Simulation summary

cubic perovskite lead titanate; rSCAN; volume 12 Å³/atom [lab value: PbTiO3 (P4mm): volume 12.66 Å³/atom (90 K, diffraction)]
InN (indium nitride); r²SCAN; lowest zone-center optical phonon frequency (negative if imaginary) 87.00 1/cm
TaVMoO$_{8}$ (space group Cm); r²SCAN; volume 13 Å³/atom
tetragonal PbVO$_{3}$, +1.5% biaxial strain parallel to (001); GGA-PBE; magnetic moment per atom 0.0 μ_B/atom